Calculated properties

Formula, Symmetry, System, Functional, Remark, Result, measured
TaMnGe4, #12, -, PET-OMat-S (machine-learned potential), -, bulk modulus 100 GPa, -
theta-Al2O3, -, "neutral O-site vacancy (site 2 of 3), 30-atom supercell", PBE+D3, -, calculated widest gap near the Fermi level 3.510 eV; calculated gap between filled and empty levels 3.510 eV, "undoped Al2O3 (θ, C2/m): band gap = 7.4 eV"
WMoTe4, #8, -, HSE06@PBE, -, calculated band gap 1.1 eV, -
zinc-blende FeN(110) surface, #216, thickness t = 10.3 Å, r2SCAN, doubtful, density of states within about 0.2 eV of the Fermi level 0.597 states/eV per atom, -
NaCl-type ScBi(001) surface, -, thickness t = 8.9 Å, PBEsol, -, surface energy 0.6 J/m², -
Ni, -, -, PW91, -, net magnetic moment 0.6 μB per atom, "saturation moment per atom = 0.604 μB (fcc, 0 K)"
ZrRuP, #62, -, vdW-DF-C09, doubtful: it includes the strain energy of another functional's geometry, formation energy -1.2 eV per atom, -
WMoSe4, -, "neutral Mo-site vacancy in a sheet, vs. pure elements, 36 atoms/cell", r2SCAN, doubtful: it includes the strain energy of another functional's geometry, formation energy 6.1 eV, -
Hf2Te3S3, -, freestanding sheet, r2SCAN, doubtful: this method may have relaxed the cell to another structure than the given one, density of states within about 0.4 eV of the Fermi level 0.086 states/eV per atom, -
Ga3P2As(010) surface, #44, thickness t = 17.8 Å, revPBE, doubtful: it includes the strain energy of another functional's geometry, surface energy 0.7 J/m², -
SnGe, #164, -, PBEsol, -, lattice constant a 4.286 Å; lattice constant c 7.210 Å; density 5.540 g/cm³; mean distance to the nearest neighbour 2.614 Å; shortest distance between two atoms other than H 2.575 Å, -
Ba4SrCdO6, #47, -, PBEsol, -, density 6.284 g/cm³; mean distance to the nearest neighbour 2.566 Å; lattice constant a 3.718 Å; lattice constant b 5.344 Å; lattice constant c 11.24 Å; mean distance from Sr to its 6 nearest neighbours 2.594 Å, -
L10 FeNi, P4/mmm, "(110) surface, 7.0 Å film", AM05, -, net magnetic moment 1.7 μB per atom, -
α-quartz GeO2, #154, -, PBE, -, formation energy -1.6 eV per atom, formation enthalpy = -131.7 kcal/mol (quartz type)
NiSi(100) surface, #59, thickness t = 4.4 Å, PBEsol, -, density of states within about 0.2 eV of the Fermi level 0.337 states/eV per atom, -
monoclinic Ag2CO3(001) surface, -, thickness t = 4.9 Å, r2SCAN, -, surface energy 0.5 J/m², -
K2PtC2(11-20) surface, #164, thickness t = 5.1 Å, r2SCAN, -, ionization potential 1.2 eV, -
Sn4SSe2Te, #47, -, PBEsol, -, volume 27 Å³ per atom, -
rock-salt TiC(001) surface, -, thickness t = 6.5 Å, PBE, -, work function 4.5 eV, "work function = 3.8 eV ((001) face, experiment quoted from Oshima et al.)"
SnGeSiN4, #6, "substitutional Ga impurity at the Sn site (site 1 of 2), on 1 of 4 sublattice sites", r2SCAN, doubtful, net spin moment of the cell 0.292 μB; largest spin moment on one atom 0.195 μB, -
Si2GeSn, #115, "substitutional As impurity at the Ge site, doped at 1 in 8, biaxially strained by +2.4% in the (001) plane", LDA, -, lattice constant a 4.144 Å; lattice constant c 5.609 Å; mean distance from the doped site to its 4 nearest neighbours 2.477 Å; change in volume per atom -0.367 %, -
PdAuSn8(010) surface, #21, thickness t = 5.9 Å, PBE, "doubtful: the k-mesh, or the interpolation on it, may be too coarse", density of states within about 0.2 eV of the Fermi level 0.191 states/eV per atom, -
BaPb3(0001) surface, #166, thickness t = 22.9 Å, r2SCAN, -, density of states within about 0.2 eV of the Fermi level 0.453 states/eV per atom, -
Zr2S3O, #26, -, SevenNet-l3i5 (machine-learned potential), doubtful: the cell and its end members may not have kept one structure, energy of mixing from ZrO2 and ZrS2 in the Pnma structure 23.55 meV/atom, -